According to HSEsol+SOC, Sn$_{3}$Sb$_{2}$Se$_{6}$ [P$\bar{3}$1m, No. 162] has a volume of 27.9 Å3/atom.
As measured, KNbS2 (P63/mmc) has a volume of 19.65 Å³/atom (diffraction). According to r²SCAN, KNbS$_{2}$ [P$\bar{6}$m2, No. 187] has a volume of 20.1 Å3/atom.
At the r²SCAN level, NbCo$_{3}$Al$_{2}$ [P4/mmm, No. 123] (at 5 GPa) shows a volume of 11.9 Å3/atom.
At the PBEsol level, MgCd$_{2}$HgS$_{4}$ [Pm, No. 6] (-2.4% uniaxial strain along [001]) shows a volume of 24.1 Å3/atom.
According to HSE06, TiWCoCu [Pmmm, No. 47] (+1% uniaxial strain along [001]) has a volume of 13.2 Å3/atom.
At the BLYP level, rhombohedral NaRhF6 [#148] shows a volume of 15.2 Å3/atom.
At the r2SCAN+rVV10 level, RbTlIn2Cl4 [P2/m] shows a volume of 32.6 Å3/atom.
According to PBEsol, Cd$_{3}$FeCu$_{2}$O$_{6}$ [C2/m, No. 12] has a volume of 11.4 Å3/atom.
At the HSE06 level, ScSbSe [P4/nmm, No. 129] shows a volume of 23.9 Å3/atom.
Measurements on unstrained W2B (I4/mcm) find a volume of 12.26 Å³/atom (diffraction). According to SCAN+rVV10, tungsten hemiboride [I4/mcm, No. 140] (+1.5% uniaxial strain along [100]) has a volume of 12.2 Å3/atom.
At the r²SCAN level, ScCoPtAg [Pmmm] shows a volume of 15.6 Å3/atom.
According to LDA, Cu$_{2}$GeS$_{2}$Se [Imm2, No. 44] (-1% biaxial strain in the (001) plane) has a volume of 18.7 Å3/atom.
At the HSE06 level, Mg$_{3}$Pt$_{3}$Ge [R$\bar{3}$m, No. 166] shows a volume of 17.1 Å3/atom.
At the r2SCAN+D3(BJ) level, Si$_{2}$Sb$_{2}$Te$_{5}$Se [P1, No. 1] shows a volume of 31.4 Å3/atom.
At the rVV10 level, BiSbAlS$_{4}$Br [Cm, No. 8] (-1.6% biaxial strain in the (001) plane) shows a volume of 23.9 Å3/atom.
At the r2SCAN+SOC level, TaNbMo$_{8}$ [P$\bar{1}$, No. 2] shows a volume of 16.0 Å3/atom.
At the PBEsol level, Cd2Zn2S3Te [R3m] (-2% biaxial strain in the (0001) plane) shows a volume of 23.3 Å3/atom.
According to HSE06, MgZr3N [Pm-3m] has a volume of 18.2 Å3/atom.
According to r²SCAN, Y$_{2}$Au$_{3}$Si [R$\bar{3}$m, No. 166] has a volume of 19.9 Å3/atom.
At the PBEsol level, MgBe$_{2}$SeS$_{2}$ [Cc, No. 9] (+1.2% uniaxial strain along [001]) shows a volume of 17.7 Å3/atom.
At the HSE06 level, ZrMoN [P4/nmm, No. 129] (at 16 GPa) shows a volume of 12.6 Å3/atom.
Measurements on LaMg2 (Fd-3m) find a volume of 28.14 Å³/atom (diffraction). According to HSE06, cubic Laves phase LaMg$_{2}$ has a volume of 28.4 Å3/atom.
In the lab, ZrTiSe4 (P2/m) shows a volume of 23.13 Å³/atom (diffraction). According to rVV10, ZrTiSe$_{4}$ [C2/m, No. 12] has a volume of 24.3 Å3/atom.
According to rVV10, WSeCl4 [P-1] has a volume of 26.3 Å3/atom.
According to SevenNet-l3i5+D3(BJ) (machine-learned potential), BeCdHg$_{3}$S$_{5}$ [R3m, No. 160] has a volume of 23.3 Å3/atom.
At the rVV10 level, GaSb$_{3}$STe$_{5}$ [R3m, No. 160] shows a volume of 31.0 Å3/atom.
At the r²SCAN level, InB$_{3}$N$_{4}$ [Cm, No. 8] (+1% biaxial strain in the (001) plane) shows a volume of 8.8 Å3/atom.
When unstrained InSb (F-43m) is measured, the volume is 34.12 Å³/atom (diffraction). At the r²SCAN level, zinc-blende InSb [F-43m] (-1.2% uniaxial strain along [001]) shows a volume of 35.1 Å3/atom.
According to PBEsol, HfNbTi$_{2}$C$_{4}$ [Pmm2, No. 25] has a volume of 10.8 Å3/atom.
According to HSE06, LaRu$_{2}$Si$_{2}$B [P4/mmm, No. 123] has a volume of 15.4 Å3/atom.
At the PBEsol level, ScTiZr$_{6}$Cu$_{4}$ [I4mm, No. 107] (+2.4% biaxial strain in the (001) plane) shows a volume of 18.5 Å3/atom.
According to r²SCAN, InSe [Pnnm] has a volume of 27.7 Å3/atom.